Computed values

tetragonal BaZnPF(100) slab [P4/nmm, tetragonal], 4.2 Å thin film | RPBE | electron affinity: 2.71 eV
AlCl3 [C2/m] | PBE+D3(BJ) | lattice constant a: 5.930 Å | lattice constant b: 10.26 Å | lattice constant c: 6.124 Å | density: 2.504 g/cm³ | mean distance to the nearest neighbour: 2.331 Å | β of the conventional cell: 108.4 ° [expt.: a = 5.914, b = 10.234, c = 6.148 Å (diffraction structure refinement, on the paper's own axes), density 2.4 g/cm³ (293 K, from specific gravity)]